DFT results

Crystal  Symmetry  Case  Theory  Remark  Theoretical E_g [eV]  measured
Cu₃Ag  Pmmn  -  PBEsol  -  0.00  -
MgTaO2  C2/m  -  vdW-DF-C09  -  0.00  -
NiPSiO  Pmc21  on the lattice of MnPSiO  HSE06  -  0.00  -
Y₃Mg₂  P4/mmm  P = 4.5 GPa  r2SCAN  -  0.00  -
AlB2-type NbB₂  -  under biaxial strain of +3.6% in the (101̄0) plane, other dimensions fixed  HSE12s  -  0.00  unstrained NbB2 (AlB2 type, P6/mmm): band gap = 0 eV (a metal, no gap)
La2AlInO6  R-3  -  HSE12s  -  6.21  -
Sn₂Zr  P6₄22  -  HSE06  -  0.00  -
LuSF  R3̄m  -  DD-PBE0  -  3.85  -
ordered Mg₀.₄Cd₀.₄Hg₀.₂Te  Cm  (001) plane strained biaxially by -2%  LDA  -  0.88  -
MgZnO2  I-42d  +1.5% biaxial strain in the (001) plane  PBEsol  -  1.86  Mg0.5Zn0.5O (alloy): band gap = 4.5 eV (film, metastable solid solution)
Pt₃ScGe  P4mm  -  HSE12s  -  0.00  -
B₄P₃As  P3m1  sheared by +3.6% between the [112̄0] and [11̄00] axes  GW (G0W0@r2SCAN)  -  1.17  -
wadsleyite (Mg₂SiO₄)  Imma  P = 20 GPa  r2SCANh  -  7.17  Mg2SiO4 (Pnma) at ambient pressure: optical gap = 8.4 eV (optical absorption and reflectivity)
Fe3Pt2PdNi6  Pmm2  at 2.5 GPa  HSE06  -  0.00  -
Ga4NP3  P3m1  +2% uniaxial strain along [1-100], other dimensions held  r2SCAN  -  0.00  -
In₈RhLa₂  P4/mmm  -  LDA  -  0.00  -
B₆As₅Sb  Cm  (001) plane strained biaxially by -2%  HSE12s  -  1.16  -
Co₃Ag₂  I4/mmm  -  PBEsol  -  0.00  -
CuCo₂Sr₂O₅  Amm2  -  HSE06  doubtful: the cells may be in different spin or electronic states, so their differences needn't come from the stated change  0.00  -
Nb₂PdSe₆  C2/m  (100) plane strained biaxially by -1%  HSE06+D3(BJ)  -  0.00  -
HfGa₂MgN₄  P2/m  cell parameters taken from MgSc₂HfN₄  HSE06  -  2.54  -
Ga₂Y₂Sc₃N₇  R3m  -  GW (G0W0@r2SCAN)  -  1.04  -
Ni₄HfMg  F4̄3m  (001) plane strained biaxially by -2.4%  OFR2  -  0.00  -
Ag2CdGeSe3Te  Cm  -  rSCAN  -  0.15  -